[an optimally tuned hybrid (PBE-based, with a spin-orbit correction)] TiGeO4 (Cmmm): computed excess of the least direct gap over the band gap, by the optimally tuned hybrid = 0.00 eV
[G0W0@r²SCAN (with r²SCAN's spin-orbit coupling added)] HgCdTeSe (I212121): computed least direct gap by G0W0 with spin-orbit coupling = 0.38 eV, computed excess of the least direct gap over the band gap by G0W0 with spin-orbit coupling = 0.00 eV
[strained cells' stresses (r²SCAN)] AlInCu2Se4 (I-4): longitudinal modulus, as AMSET was given it = 102 GPa
[Boltzmann equation in r²SCAN] Mg2NbN3 (C2/c): mean lattice thermal conductivity at 300 K by the Boltzmann equation in r2SCAN = 19.96 W/(m K), lattice thermal conductivity in its worst direction at 300 K by the Boltzmann equation in r2SCAN = 13.96 W/(m K), ratio of the best direction's lattice thermal conductivity to the worst's at 300 K by the Boltzmann equation in r2SCAN = 2.29, mean width of the phonons, as a share of their frequency, at 300 K by the Boltzmann equation in r2SCAN = 1.34 %, share of the lattice thermal conductivity that is tunnelling between modes at 300 K by the Boltzmann equation in r2SCAN = 2.10 %
[a learned potential, harmonic, on a structure that the potential relaxed and DFT didn't] defect chalcopyrite cadmium thiogallate (I-4): lowest optical phonon at Γ (negative if imaginary) by a learned potential = 86 cm⁻¹, highest phonon at Γ without the LO shift by a learned potential = 377 cm⁻¹, lowest phonon among the waves that double the cell (negative if imaginary) by a learned potential = 46 cm⁻¹, most imaginary phonon (negative, or 0 if there is none) by a learned potential = 0 cm⁻¹, top of the phonon spectrum by a learned potential = 407 cm⁻¹, mean phonon frequency by a learned potential = 223 cm⁻¹ [experimental value: highest zone-centre phonon = 363 cm⁻¹ (single crystal, room-temperature Raman)]
[r2SCAN meta-GGA] In7Pt3 (Im-3m): volume = 21 Å³/atom [experimental value: volume = 20.95 Å³/atom (293 K, diffraction)]
[Boltzmann transport with scattering in proportion to the density of states (r²SCAN's bands fitted to HSE06's, with spin-orbit coupling)] Al2Te2Se (Cc), temperature: 600, bands: hse06, doping: 19: Seebeck coefficient with 10¹⁹ electrons per cm³ at 600 K, with scattering in proportion to the density of states = -457 μV/K, Seebeck coefficient with 10¹⁹ holes per cm³ at 600 K, with scattering in proportion to the density of states = 300 μV/K
[G0W0 with spin-orbit coupling] AlSb (F-43m): computed band gap = 1.8 eV [experimental value: band gap = 1.6 eV (300 K)]